Benchmark for Hg(SCN)2 (C2/m)

Formation energy. Calculations give 0.285 eV/atom with r²SCAN, 0.214 eV/atom with r2SCAN+D4, 0.285 eV/atom with r2SCAN+rVV10, 0.212 eV/atom with r2SCAN+D3(BJ), 0.253 eV/atom with rev-vdW-DF2, 0.303 eV/atom with optB86b-vdW and 0.219 eV/atom with SevenNet-l3i5+D3(BJ) (machine-learned potential). Measurements give 48 kcal/mol, or 0.297 eV/atom (formation enthalpy, thiocyanate, single crystal) and 50.2 kcal/mol, or 0.311 eV/atom (formation enthalpy).

Volume. Calculations give 20.66 Å³/atom with HSE06+D3, 19.13 Å³/atom with r2SCAN+rVV10+SOC, 19.03 Å³/atom with SevenNet-l3i5+D3(BJ) (machine-learned potential), 19.72 Å³/atom with rVV10, 18.18 Å³/atom with PET-OMAD-S+D3(BJ) (machine-learned potential), 19.63 Å³/atom with optB86b-vdW, 19.28 Å³/atom with r2SCAN+D3(BJ), 19.12 Å³/atom with r2SCAN+rVV10, 20.61 Å³/atom with r²SCAN, 20.78 Å³/atom with optPBE-vdW, 19.45 Å³/atom with r2SCAN+D4, 19.52 Å³/atom with rev-vdW-DF2 and 17.03 Å³/atom with LDA. Measurements give 20.12 Å³/atom (diffraction).

Highest zone-center phonon (calculated without LO-TO splitting). Calculations give 2143 cm⁻¹ with r2SCAN+D3(BJ), 2133 cm⁻¹ with r2SCAN+rVV10, 2094 cm⁻¹ with PET-OMAD-S+D3(BJ) (machine-learned potential), 2140 cm⁻¹ with r2SCAN+D4, 2235 cm⁻¹ with HSE06+D3, 2106 cm⁻¹ with LDA, 2064 cm⁻¹ with rVV10, 2141 cm⁻¹ with r²SCAN and 2102 cm⁻¹ with optPBE-vdW. In the lab it is 2112 cm⁻¹ (Raman spectroscopy).

Density. Calculations give 3.65 g/cm³ with r²SCAN, 3.84 g/cm³ with r2SCAN+D4, 3.631 g/cm³ with HSE06+D3, 3.83 g/cm³ with optB86b-vdW and 3.93 g/cm³ with r2SCAN+rVV10. In the lab it is 3.71 g/cm³ (monoclinic, 298 K), 3.73 g/cm³ (monoclinic) and 3.7 g/cm³.